Calculated properties

1. ThIr2Si2 in P4/nmm, -1.5% isotropic strain within the (001) plane: PBEsol volume 16.8 Å³ per atom
2. akimotoite (MgSiO3): LDA shear modulus (Hill average) 133.7 GPa, Young's modulus (Hill average) 332.2 GPa, elastic constant C11 461.8 GPa, elastic constant C12 155.3 GPa, elastic constant C13 88.28 GPa [observed: shear modulus = 132 GPa (ilmenite structure, 298 K, isotropic average), C11 = 472 GPa (ilmenite structure, 298 K), C12 = 168 GPa (ilmenite structure, 298 K), C13 = 70 GPa (ilmenite structure, 298 K); MgSiO3 (phase not stated): Young's modulus = 90 GPa (ceramic)]
3. AlN, -2.4% isotropic strain within the (10-10) plane: PBE lattice constant c 4.904 Å, density 3.297 g/cm³, mean distance to the nearest neighbour 1.883 Å, shortest distance from N to its first shell of neighbours 1.883 Å, longest distance from N to its first shell of neighbours 1.894 Å, strain normal to the (10-10) plane 1.526 % [observed: AlN (hexagonal, P63mc): a = 3.111, c = 4.974 Å (ceramic, after sintering at 4.95 GPa and 1700 C, X-ray diffraction); unstrained AlN (P63mc): density = 3.2 g/cm³ (theoretical density)]
4. InGa5N6 in P3m1, +3% biaxial strain in the (0001) plane: PET-OMat-S (machine-learned potential) volume 13.0 Å³ per atom
5. Y2CoSiGe in C2/m: PBE volume 19.3 Å³ per atom
6. rhombohedral BaTiO3 in R3m, -1.5% uniaxial strain along [0001]: RPBE (remark: without LO-TO splitting) highest zone-center phonon frequency 550 cm⁻¹ [observed: unstrained BaTiO3 (R3m): highest zone-centre phonon = 522 cm⁻¹ (single crystal, Raman scattering)]
7. Cd2SeTe in R-3m: PBE volume 26.3 Å³ per atom
8. AgAu2 in Cmcm, +1% isotropic strain within the (001) plane: vdW-DF2 density of states within about 0.2 eV of the Fermi level 0.272 states/eV per atom
9. MnS in P63mc, at 2 GPa: LDA (remark: doubtful) density of states within about 0.2 eV of the Fermi level 0.754 states/eV per atom, mean Fermi velocity 2.559 10⁵ m/s
10. InBN2 in P-4m2, uniaxially strained by +1.5% along [110]: LDA lowest optical phonon at the zone centre (negative if imaginary) 252.8 cm⁻¹
11. TaNbAsP in Cm, biaxially strained by -2.25% in the (010) plane, cell otherwise fixed: PBE density of states within about 0.2 eV of the Fermi level 0.151 states/eV per atom, energy relative to the unstrained cell 22.54 meV/atom, mean in-plane stress, positive in tension -9.820 GPa
12. In3GaP4 in P-43m, uniaxial strain ∥ [111]: -3%, transverse dimensions constant: PBEsol mean distance to the nearest neighbour 2.411 Å, shortest distance from Ga to its first shell of neighbours 2.344 Å, longest distance from Ga to its first shell of neighbours 2.367 Å
13. CdSn3S4 in R-3m: PBEsol computed band gap 0.00 eV
14. CsPbClBr2 in P4/mmm: PBE+D3 volume 40.3 Å³ per atom
15. MgMnSe2 in I4_1/amd: r2SCAN+rVV10 net magnetic moment 0.00 μB per atom
16. Mg5HgS6 in P3m1: PET-OMat-S (machine-learned potential) formation energy -1.20 eV per atom